DFT results

At the DFT-HSE06 level, orthorhombic ordered Mg0.2Cd0.4Hg0.4S in Imm2, #44 shows a ΔE_f of -0.7 eV atom⁻¹.

At the PET-OMat-S (machine-learned potential) level, TlSe-type InTlTe2 shows a ΔE_f of -0.4 eV atom⁻¹.

At the mBEEF level, a sheet of Ga2S3 in Cmc21 (1 layer) (remark: doubtful: it includes the strain energy of another functional's geometry) shows a ΔE_f of -0.7 eV atom⁻¹.

At the DFT-PBEsol level, cubic AlFeRuTa in F-43m, #216 shows a ΔE_f of -0.6 eV atom⁻¹.

According to r²SCAN+D3(BJ), SnPtTa4Te12 in P-1 has a ΔE_f of -0.4 eV atom⁻¹.

At the DFT-HSE06 level, tetragonal Pt2Rh4Sc2B in I4/mmm, #139 (remark: doubtful: it includes the strain energy of another functional's geometry) shows a ΔE_f of -1.1 eV atom⁻¹.

At the DFT-r2SCAN level, Sn5Se7 in C2/m shows a ΔE_f of -0.4 eV atom⁻¹.

At the DFT-PBEsol level, orthorhombic Rh3W in Pmmn, #59 shows a ΔE_f of -0.3 eV atom⁻¹.

At the LAK level, orthorhombic BiBa2Li2Sb in Imma, #74 (remark: doubtful: it includes the strain energy of another functional's geometry) shows a ΔE_f of -0.9 eV atom⁻¹.

According to rev-vdW-DF2, monoclinic ordered Hf0.5Zr0.5Mo2O8 in C2/m, #12 has a ΔE_f of -2.5 eV atom⁻¹.

According to PET-OMat-S (machine-learned potential), hexagonal MgS in P63mc, #186 has a ΔE_f of -1.4 eV atom⁻¹. Experiment gives MgS (niningerite, Fm-3m) a formation enthalpy of -1.791 eV/atom (298.15 K).

At the DFT-PBEsol level, rhombohedral Al3CuNi3 in R3m, #160 shows a ΔE_f of -0.1 eV atom⁻¹.

At the DFT-HSE06 level, Ba2PtAuAl4 in Amm2 (remark: doubtful: it includes the strain energy of another functional's geometry) shows a ΔE_f of -0.7 eV atom⁻¹.

At the DFT-r2SCAN level, rhombohedral In4Ag2PdLa in R-3m, #166 shows a ΔE_f of -0.4 eV atom⁻¹.

According to DFT-HSE06, orthorhombic WZnSe4 in Pnc2, #30 (remark: doubtful: it includes the strain energy of another functional's geometry) has a ΔE_f of -0.2 eV atom⁻¹.

According to r²SCAN+D3(BJ), Ti2N in P-31m has a ΔE_f of -1.5 eV atom⁻¹. When Ti2N (P42/mnm) is measured, the formation enthalpy is -397.4 kJ/mol, or -1.373 eV/atom (handbook value quoted as experimental).

According to rSCAN, orthorhombic PbCsBr3 in Cmcm, #63 (remark: doubtful: it includes the strain energy of another functional's geometry) has a ΔE_f of -1.6 eV atom⁻¹.

According to DFT (LDA), monoclinic ordered WTe0.75S1.25 in Pm, #6 (remark: doubtful: it includes the strain energy of another functional's geometry) has a ΔE_f of -0.6 eV atom⁻¹.

According to LAK, TiPdIn in P-62m (remark: doubtful: it includes the strain energy of another functional's geometry) has a ΔE_f of -0.3 eV atom⁻¹.

According to DFT-PBEsol, orthorhombic Al4Ni2Ru3Nb in Amm2, #38 has a ΔE_f of -0.6 eV atom⁻¹.

According to DFT-HSE06, tetragonal Al5Sc4Mg in P4/mmm, #123 (remark: doubtful: it includes the strain energy of another functional's geometry) has a ΔE_f of -0.4 eV atom⁻¹.

According to optPBE-vdW, Ti12Fe3Co in C2/m (remark: doubtful: it includes the strain energy of another functional's geometry) has a ΔE_f of -0.2 eV atom⁻¹.

At the DFT-HSE06 level, tetragonal Ni2VTa5 in P-4m2, #115 (remark: doubtful: it includes the strain energy of another functional's geometry) shows a ΔE_f of 0.0 eV atom⁻¹.

At the DFT-PBEsol level, Ca2PdPt5Al4 in Cmmm shows a ΔE_f of -1.0 eV atom⁻¹.